Simulation summary

Calculations on S1 Se5 Ti1 Zr1 (Pm) with r²SCAN+D3(BJ) yield a volume of 22.3 Å3/atom.
With GGA-PBEsol, we obtain for As1 Au2 O8 P1 Sr2 (Amm2) a volume of 14.6 Å3/atom.
Calculations on Au1 Nd2 Si2 Zn1 (P$\bar{6}$m2) (at 2 gigapascals) with PET-OMat-S (machine-learned potential) yield a volume of 21.5 Å3/atom.
With SCAN, we obtain for ZnMg3 (P-6m2) a volume of 20.1 Å3/atom.
With r2SCAN meta-GGA, we obtain for Au5 Ta1 (Amm2) a volume of 17.3 Å3/atom.
With r²SCAN+SOC, we obtain for Ag1 Ba1 Li1 Y1 (I4/mmm) a volume of 29.7 Å3/atom.
Calculations on Au1 In2 La1 Si1 (Imm2) with GGA-PBEsol yield a volume of 22.6 Å3/atom.
With r2SCAN meta-GGA, we obtain for Ge1 K2 Mg1 Se4 (I$\bar{4}$2m) a volume of 27.2 Å3/atom.
Calculations on Ge2 Pb1 Si5 (Cm) with HISS yield a volume of 22.4 Å3/atom.
With r2SCAN meta-GGA, we obtain for Cu1 Ru1 Ti1 (I4mm) a volume of 13.8 Å3/atom.
Calculations on Ge3SeTe2 (P3m1) with DFT-LDA yield a volume of 24.4 Å3/atom.
With rMS-RPBEl, we obtain for Mg1 Pd1 Pt1 Zr1 (F$\bar{4}$3m) a volume of 17.3 Å3/atom.
With GGA-PBEsol, we obtain for Hf2 N1 Zr1 (Cmmm) a volume of 17.2 Å3/atom.
Experiment gives unstrained Mg2GeO4 (Fd-3m) a volume of 10.01 Å³/atom (diffraction). With DFT-LDA, we obtain for spinel Mg$_2$GeO$_4$ (+1% (001) biaxial strain) a volume of 9.9 Å3/atom.
With PET-OMat-S (machine-learned potential), we obtain for Au1 La3 S6 (P$\bar{1}$) (-3.6% (001) biaxial strain) a volume of 25.5 Å3/atom.
With GGA-PBEsol, we obtain for Cu3 Ir1 Mg6 Rh2 (C2/m) (at 3 gigapascals) a volume of 14.3 Å3/atom.
With PET-OMat-S (machine-learned potential), we obtain for NaTlInNbTe4 (I222) a volume of 35.2 Å3/atom.
As measured, unstrained MgV2O4 (Fd-3m) has a volume of 10.66 Å³/atom (diffraction). With r²SCAN+D3(BJ)-ATM, we obtain for spinel MgV$_2$O$_4$ (+3% (001) biaxial strain) (remark: not the ground state) a volume of 10.5 Å3/atom.
Calculations on Ag3 Te2 (P$\bar{3}$m1) with HISS yield a volume of 24.9 Å3/atom.
Calculations on Co4P4SeS3 (R3) with HSE06 hybrid DFT yield a volume of 13.3 Å3/atom.
Calculations on ZrPdSi (P-62m) with GGA-PBEsol yield a volume of 16.1 Å3/atom.
With PET-OMAD-S (machine-learned potential), we obtain for Cu1 Ga3 P2 Se2 (P$\bar{4}$m2) a volume of 20.8 Å3/atom.
With r2SCAN meta-GGA, we obtain for Mo1 Nb2 P4 Ta1 (Pmm2) a volume of 15.5 Å3/atom.
Experiment gives unstrained TiC (Fm-3m) a volume of 10.13 Å³/atom (diffraction). Calculations on rock-salt TiC (Fm-3m) (+0.75% uniaxial strain along [001]) with HSE06 hybrid DFT yield a volume of 10.0 Å3/atom.
With r²SCAN+SOC, we obtain for Mg5PdAl (P4/mmm) a volume of 20.4 Å3/atom.
With optB88-vdW, we obtain for ordered GaTe$_{0.25}$S$_{0.75}$ (P3m1) (-2.25% (0001) biaxial strain) a volume of 24.2 Å3/atom.
In experiments on AgGaO2 (Pna21) at ambient pressure, the volume is 13.59 Å³/atom (293 K, diffraction). With GGA-PBEsol, we obtain for α-AgGaO2 (R-3m) (at 10 GPa) a volume of 11.3 Å3/atom.
Calculations on TaIrRhNi (Pmmm) with DFT-LDA yield a volume of 13.5 Å3/atom.
Calculations on Au1 Ba1 Sr3 Zn1 (Pmm2) with HSE06 hybrid DFT (remark: doubtful: it relaxed to a cell whose proportions differ from the given one's by over 8%) yield a volume of 41.5 Å3/atom.
As measured, O4 P1 V1 (Cmcm) has a volume of 10.65 Å³/atom (diffraction). Calculations on O4 P1 V1 (I4$_1$/amd) with r2SCAN meta-GGA yield a volume of 9.8 Å3/atom.
With GGA-PBEsol, we obtain for S1 Se2 Sn1 Te1 Zn3 (Cm) a volume of 24.6 Å3/atom.
With GGA-PBEsol, we obtain for KLiGa2S4 (I-4) a volume of 22.4 Å3/atom.